Simulation summary

When LaZn$_2$SbAs in P4/nmm is calculated with AM05, the electronic density of states near the Fermi level (within about 0.2 eV) is 0.385 states/eV per atom.

When Ti2Cr2CN3 in Cmm2 (+0.5% uniaxial strain along [001]) is calculated with DFT (PBEsol), the total magnetic moment per atom is 0.00 μ_B/atom.

When SnTe$_2$ in P6$_3$mc is calculated with rev-vdW-DF2, the V/N is 31.4 Å^3/atom.

When Mn$_6$SiC$_2$F$_6$ in P$\bar{3}$1m is calculated with r2SCAN+rVV10, the formation energy per atom is -1.43 eV atom⁻¹.

We ran optPBE-vdW on Zn$_2$SbMn$_3$O$_8$ in R$\bar{3}$m (remark: not the ground state) and found that its formation energy per atom is -1.63 eV atom⁻¹.

We ran DFT (r2SCAN) on CuAu-ordered CuInS$_2$ (biaxial ε$_∥$ = +1.6%, (001) plane) and found that its optical absorption threshold at 10 per micron is 1.850 eV, its spectral reflectance at 589 nm is 25.09 %, its refractive index n (λ = 589 nm) is 2.795, its absorption index k at 589 nm is 0.724, its refractive index n (λ = 193 nm) is 2.032 and its absorption index k at 193 nm is 1.909. As measured, unstrained CuInS2 (chalcopyrite, I-42d) has a refractive index of 2.6.

We ran HISS on La$_3$Ni$_2$N$_3$P$_2$ in I4/mmm and found that its V/N is 15.2 Å^3/atom.

When PuNTe in P4/nmm (+1% biaxial strain in the (001) plane) is calculated with DFT (PBEsol), the unit cell dimension a is 3.896 Å, the lattice parameter c is 7.289 Å, the mass density is 11.58 g/cm3, the avg. NN distance r$_{NN}$ is 2.549 Å, the smallest first-neighbour distance of nitrogen is 2.230 Å and the largest N–ligand distance in the first coordination shell is 2.230 Å.

When Al$_6$Se$_5$S in P3m1 (biaxial ε$_∥$ = +1.5%, (0001) plane) is calculated with r2SCAN+D3(BJ), the calculated direct gap E$_g$,dir is 2.349 eV.

When Cu$_3$AsS$_3$Se in Cm (biaxial ε$_∥$ = -2.25%, (010) plane) is calculated with DFT (r2SCAN), the electronic density of states near the Fermi level (within about 0.2 eV) is 0.099 states/eV per atom, the strain energy per atom is 8.992 meV atom⁻¹ and the direction-averaged in-plane stress σ$_{ip}$ (positive for tension) is -3.255 GPa.

We ran HSE06+D3(BJ) on C$_{16}$H$_{22}$O$_8$ in P$\bar{1}$ (1 GPa) and found that its V/N is 8.6 Å^3/atom. Experimentally, C16H22O8 (P-1) at ambient pressure has a volume of 9.77 Å³/atom (293 K, diffraction).

When Cs$_4$Sn$_2$Cl$_4$IBr$_3$ in Amm2 is calculated with DFT (PBEsol), the orientationally averaged effective hole mass (harmonic average) is 0.202 m_0 and the optical transition energy (median) is 5.337 eV.

We ran PET-OMat-S (machine-learned potential) on TiSi in Cmmm (remark: without LO-TO splitting) and found that its highest-frequency Γ mode without LO–TO splitting is 369 cm^-1.

We ran LAK on Hf$_4$CoP in P4/mcc (uniaxial [001] strain of -2.25%, laterally clamped) and found that its calculated band gap is 0.00 eV.

We ran PET-OMAD-S (machine-learned potential) on La$_2$Sn$_2$O$_7$ pyrochlore and found that its V/N is 14.0 Å^3/atom.

We ran r2SCAN+D3(BJ)-ATM on Ta3HfO8 in I4/mmm (remark: doubtful: it includes the strain energy of another functional's geometry) and found that its formation energy per atom is -2.84 eV atom⁻¹.

We ran rMS-RPBEl on Pt$_2$Au$_3$ in R$\bar{3}$m (4 GPa) and found that its V/N is 15.9 Å^3/atom.

We ran hybrid DFT (HSE06) on CuCoS$_2$ in P6$_3$/mmc and found that its calculated band gap is 1.22 eV.

When AgTlMnTe2 in F222 (at 1 GPa) is calculated with DFT (r2SCAN), the total magnetic moment per atom is 0.00 μ_B/atom.

We ran AM05 on TaPt$_2$ in Immm (remark: doubtful: it includes the strain energy of another functional's geometry) and found that its formation energy per atom is -0.76 eV atom⁻¹.

When Ba₂UP₂O₁₀ in C2/m, No. 12 (+1.5% isotropic strain within the (100) plane) is calculated with hybrid DFT (HSE06), the calculated direct gap E$_g$,dir is 4.358 eV, the strain energy per atom is 1.708 meV atom⁻¹ and the direction-averaged in-plane stress σ$_{ip}$ (positive for tension) is 1.127 GPa.

We ran DFT (r2SCAN) on In$_2$AsSb in P4/nmm (initial space group Pmmn) and found that its V/N is 26.9 Å^3/atom.

When ZnSbAs in P3m1 (-4.5% biaxial strain in the (0001) plane, other dimensions held) is calculated with DFT (r2SCAN), the avg. NN distance r$_{NN}$ is 2.628 Å, the smallest first-neighbour distance of antimony is 2.777 Å and the largest Sb–ligand distance in the first coordination shell is 2.797 Å.

When PoAsBr in P3m1 is calculated with r2SCAN+rVV10, the electron band mass is 0.19 m_0.

When Ac$_2$SH$_4$ in R$\bar{3}$m is calculated with DFT (PBEsol), the V/N is 15.9 Å^3/atom.

When PdPbS$_4$ in P2/m (in the unit cell of PdSnS$_4$) is calculated with r2SCAN+D3(BJ), the electronic density of states near the Fermi level (within about 0.2 eV) is 0.094 states/eV per atom.

We ran DFT (r2SCAN) on Bi$_2$TaNbO$_8$ in P2/c and found that its formation energy per atom is -2.25 eV atom⁻¹.

When GdPdGe in P$\bar{6}$2m is calculated with LDA+U, the total magnetic moment per atom is 2.38 μ_B/atom.

We ran DFT (LDA) on beta-quartz SiO$_2$ and found that its relative energy vs. the Fd$\bar{3}$m polymorph is -14.84 meV atom⁻¹.

When beta-SnS (biaxial ε$_∥$ = -1%, (010) plane) is calculated with DFT (r2SCAN), the unit cell dimension a is 4.046 Å, the lattice constant b is 11.86 Å, the lattice parameter c is 4.048 Å, the mass density is 5.156 g/cm3, the avg. NN distance r$_{NN}$ is 2.579 Å and the smallest first-neighbour distance of tin is 2.579 Å. Measurements on unstrained SnS (herzenbergite, GeS type, Pnma) find a density of 5.197 g/cm³ (298 K, X-ray diffraction).

When Al$_2$NP in R3m (2 GPa) is calculated with TM, the calculated band gap is 0.00 eV.

We ran hybrid DFT (HSE06) on Sr3Mg3In2Ga in P-62m and found that its calculated band gap is 0.00 eV.